Calculated properties

Compound; Space group; System; Functional; Remark; Result; observed
AlTeSe; P1; in the unit cell of ScTeSe; GGA-PBEsol; -; "average nearest-neighbor distance ⟨dNN⟩ 2.509 Å; mean Al-site bond distance (CN = 8) 2.866 Å"; -
Zn5OSe4; I-4m2; -; HSE; -; computed bandgap 1.96 eV; -
δ′-niobium nitride; -; -; PBEsol+DMFT; -; "highest long-lived on-site d-electron moment in the paramagnetic (PM) phase 0.035 μ_B; maximum equal-time d-shell moment 1.565 μ_B; m*/m_band 1.074"; -
TiNb5N6; R32; -; OFR2; -; computed bandgap 0.00 eV; -
SrMgSSe; R3m; -; HSE; -; volume per atom 23.7 Å3/atom; -
Ge3C; P3m1; -2.4% biaxial strain parallel to (10-10), zero out-of-plane strain; TASK; -; mean density of states in a window of roughly ±0.2 eV centred on EF 0.097 states/eV per atom; -
Y6MoO12; R-3; under uniaxial strain of -3% in the [11-20] direction; HLE17; -; computed bandgap 2.27 eV; -
Cs3RbBr3I; Amm2; -; AM05; -; electron effective mass 0.37 m_0; -
PtCoSi; F-43m; -; HSEsol; -; computed bandgap 0.00 eV; -
LaPtSb; P3m1; -; HSE; -; E_form -1.40 eV per atom; -
ScAgF4; P4/mmm; -; WC; -; E_form -2.83 eV per atom; -
BeCdSe2; P-4m2; +1% biaxial strain in the (001) plane; r²SCAN; -; "strain energy 0.990 meV atom⁻¹; ⟨σ∥⟩ (tension positive) 0.774 GPa"; -
HfZrCN; P-6m2; -; GGA-PBEsol; -; incompressibility 248 GPa; -
AgAuBr3Cl; Cc; -; rVV10; -; E_form -0.50 eV per atom; -
NaInO2 (sodium indate); P63/mmc; -; HSE; -; computed bandgap 3.50 eV; NaInO2 (R-3m): band gap 3.85 eV (powder, diffuse reflectance)
TiNbV4; F-43m; -; HSE; doubtful: it includes the strain energy of another functional's geometry; E_form 0.02 eV per atom; -
In4N2PAs; P3m1; -; GGA-PBEsol; without LO-TO splitting; top zone-centre optical mode 508 cm^-1; -
YAu2Si2; I4/mmm; in the unit cell of YFe2Si2; LDA; without LO-TO splitting; top zone-centre optical mode 742 cm^-1; -
wurtzite indium phosphide; P63mc; -4.5% biaxial strain parallel to (10-10), zero out-of-plane strain; Vashishta (force field); -; "strain energy 50.18 meV atom⁻¹; ⟨σ∥⟩ (tension positive) -7.601 GPa"; -
WCu4Al; Cmmm; -; HSE; -; computed bandgap 0.00 eV; -
Pt6SnPb5; R32; -; GGA-PBEsol; without LO-TO splitting; top zone-centre optical mode 173 cm^-1; -
MgCd2S3; I-4m2; +1.5% uniaxial strain along [001]; r²SCAN; -; average transverse strain -0.623 %; -
ZrTi3S8; R-3m; -; HISS; -; volume per atom 20.6 Å3/atom; -
WAu2Ag; P4/mmm; -; PET-MAD-S 1.6 (machine-learned potential); -; volume per atom 17.0 Å3/atom; -
In6BiSbTe4; C2/m; -; r²SCAN; -; volume per atom 29.8 Å3/atom; -
1T-Gd2CCl2; P-3m1; -; LDA; -; maximum local spin moment 6.909 μ_B; -
SrPdH4; Immm; applied [001]–[100] shear of +3%; GW (G0W0 from PBEsol); -; computed bandgap 2.77 eV; -
Ru3IrGeSi3; R3; -; GGA-PBEsol; -; mean density of states in a window of roughly ±0.2 eV centred on EF 0.633 states/eV per atom; -
MgHg3RhNi; C2/m; at 12 gigapascals; mBEEF; -; volume per atom 17.9 Å3/atom; -
Cs2SiH6; Fm-3m; -; GGA-PBEsol; -; volume per atom 16.1 Å3/atom; -
MgZn2SSe2; I-4m2; -; GLLB-SC; -; direction-averaged hole mass mh (harmonic mean) 0.427 m_0; -
FeAsSiO; P4mm; -; PBEsol+SOC; not the ground state; computed bandgap 0.00 eV; -